Calculated properties

compound  symmetry  system  theory  remark  result  lab value
Ba₂RuZnN  P4/mmm  -  SevenNet-l3i5 (machine-learned potential)  doubtful: it relaxed to a cell whose proportions differ from the given one's by over 8%  c44 11.62 GPa; Poisson's ratio (Voigt–Reuss–Hill average) 0.325; longitudinal sound speed in the polycrystalline material 3.713 km/s; polycrystalline transverse sound velocity 1.889 km/s; ΘD (elastic) 213.8 K  -
Mg₂Cu  P6₃/mmc  -  hybrid DFT (HSE06)  -  electronic density of states near the Fermi level (within about 0.2 eV) 0.239 states/eV per atom  -
Ti₆Al₂C  P6̄2m  fixed Ti₆Ga₂C cell  hybrid DFT (HSE06)  -  electronic density of states near the Fermi level (within about 0.2 eV) 0.404 states/eV per atom  -
Pt₂Cu₃  R3̄m  -  HISS  -  electronic density of states near the Fermi level (within about 0.2 eV) 0.256 states/eV per atom  -
IrPSe  Pmn2₁  -  DFT-PBEsol  doubtful  electron band mass 0.54 m0  -
Ti₅MoCo₄  P4/mmm  -  hybrid DFT (HSE06)  -  enthalpy of formation -0.09 eV/atom  -
GeSn₂Te₂Se  C2  -  r2SCAN+SOC  -  theoretical band gap 0.16 eV  -
Ba₃SiSe₃SO  Cm  -  DFT (r2SCAN)  -  maximum phonon frequency at Γ (simulation cell) 884.1 1/cm; ΔE_mix vs. R3m Ba₃SiS₄O and R3m Ba₃SiSe₄O -3.412 meV/atom  -
AgInTe₂O₈  C2/m  -  hybrid DFT (HSE06)  -  cell volume per atom 17.4 Å3/atom  -
MgHgSn₂As₄  I4̄  -  vdW-DF3-opt2  -  enthalpy of formation -0.13 eV/atom  -
KLiCdS2  P2/c  -  DFT (LDA)  -  mh* (harmonic average over directions) 0.695 m0  -
SrZrPt₂  P4/mmm  -  DFT (r2SCAN)  -  theoretical band gap 0.00 eV  -
Cs2SnCd2Te4  C2/m  on the lattice of Rb2SnCd2Te4  hybrid DFT (HSE06)  -  theoretical minimum direct band gap 1.736 eV  -
beta-BaZrP₂O₈  -  -  SevenNet-0 (machine-learned potential)  -  cell volume per atom 15.8 Å3/atom  -
Ba2Mn2FeCoP4  C222  -  PET-OMat-S (machine-learned potential)  -  polycrystalline shear modulus in the Voigt-Reuss-Hill approximation 44.71 GPa; Young's modulus E in the Hill approximation 110.4 GPa; maximum phonon frequency at Γ (simulation cell) 399.0 1/cm; ΔE_mix vs. I4̄m2 BaMnCoP₂ and I4̄m2 BaMnFeP₂ -0.616 meV/atom; Poisson's ratio (Voigt–Reuss–Hill average) 0.235; longitudinal sound speed in the polycrystalline material 4.799 km/s  -
moganite (SiO₂)  -  +1.5% equibiaxial strain in (010)  DFT-PBEsol  -  low-frequency dielectric constant 4.5  unstrained SiO2 (phase not stated): static permittivity = 3.9
PbCd₃SeTe₃  Pmm2  -  EV93  -  electron band mass 0.30 m0  -
CaAgCdSi₂  I4̄m2  -  hybrid DFT (HSE06)  -  cell volume per atom 20.3 Å3/atom  -
SnHg2Se2Te  Imm2  -  DFT (r2SCAN)  doubtful: it relaxed to a cell whose proportions differ from the given one's by over 8%  incompressibility 23 GPa  -
wurtzite ZnO  -  under +3% shear between [11̄00] and [112̄0]  Tersoff (force field)  without LO-TO splitting  top zone-centre optical mode 687 1/cm  ZnO (P63mc): highest zone-centre phonon = 552 cm⁻¹ (the silent B1 mode, at 10 K, by inelastic neutron scattering, on a single crystal)
Ni4Ag  C2/m  -  hybrid DFT (HSE06)  -  cell volume per atom 12.8 Å3/atom  -
VMoWS₄  Cm  -  OFR2  not the ground state  total magnetic moment per atom 0.39 Bohr magnetons per atom  -
3R-WS₂  -  -  optPBE-vdW  -  cell volume per atom 18.9 Å3/atom  volume = 17.74 Å³/atom (diffraction)
SrRu2S4O2  C2  +2% biaxial strain in the (001) plane  DFT-PBEsol  -  lowest zone-center optical phonon frequency (negative if imaginary) 49.68 1/cm  -